Crystal & Space group & Case & Theory & Remark & Result & lab value \\
\hline
YSeF & Pnma & - & SG4 & - & mean electronic relative permittivity 5.277; long-wavelength refractive index (mean over directions) 2.297 & - \\
YScIn2N4 & R-3m & -0.8% uniaxial strain along [0001] & DFT-r2SCAN & - & energy relative to the unstrained cell 0.867 meV/atom; uniaxial stress, positive in tension -2.444 GPa & - \\
ZrPd2 & I4/mmm & on the lattice of TiPd2 & DFT-r2SCAN & - & lowest optical phonon at the zone centre (negative if imaginary) 176.4 cm⁻¹ & - \\
SnGe$_3$Se$_3$Te & Pm & - & DFT-HSE06 & - & calculated band gap 0.96 eV & - \\
Cd$_2$SnPbPBi$_3$ & P1 & keeping the Cd$_2$SnPbPSb$_3$ lattice & DFT-r2SCAN & doubtful: the cells may differ in a second way, such as a distortion that only some of them made, so their differences needn't come from the stated change; without LO-TO splitting & highest zone-center phonon frequency 315 cm⁻¹ & - \\
hexagonal La2O3 & P-3m1 & +0.8% biaxial strain in the (10-10) plane & PET-OMat-S (machine-learned potential) & - & energy relative to the unstrained cell 0.598 meV/atom; mean in-plane stress, positive in tension 0.741 GPa & - \\
PdPt$_2$Ge & Fmmm & - & PET-OMat-S (machine-learned potential) & without LO-TO splitting & highest zone-center phonon frequency 236 cm⁻¹ & - \\
GaZnLa$_2$ & Pmm2 & - & optB88-vdW & doubtful: it includes the strain energy of another functional's geometry & formation energy -0.44 eV per atom & - \\
rhombohedral LaAlO3 & R-3c & +1.6% uniaxial strain along [0001] & MS1 & - & calculated band gap 4.50 eV & unstrained LaAlO3 (R-3c): band gap 5.6 eV (single crystal, optical measurement) \\
Ag$_3$Si$_2$ & R$\bar{3}$m & - & DFT-HSE06 & - & lowest optical phonon at the zone centre (negative if imaginary) 49.80 cm⁻¹ & - \\
Cu$_3$Ni$_2$Ba & P6/mmm & - & DFT-PBEsol & - & formation energy 0.04 eV per atom & - \\
Y$_2$SbO$_2$ & I4/mmm & - & DFT-r2SCAN & - & formation energy -2.99 eV per atom & - \\
AlV & Cmcm & - & PET-OMAD-S (machine-learned potential) & - & volume 14.0 Å³ per atom & - \\
Bi$_2$Sc$_3$Se & C2/m & - & DFT-r2SCAN & - & volume 24.9 Å³ per atom & - \\
RbO2Cl & Cmcm & +1% biaxial strain in the (001) plane, other dimensions held & DFT-PBEsol & - & static dielectric constant 6.9 & - \\
Zr$_2$Sc$_2$SiGe$_3$As$_4$ & Fmm2 & - & HSE12s & - & calculated band gap 0.00 eV & - \\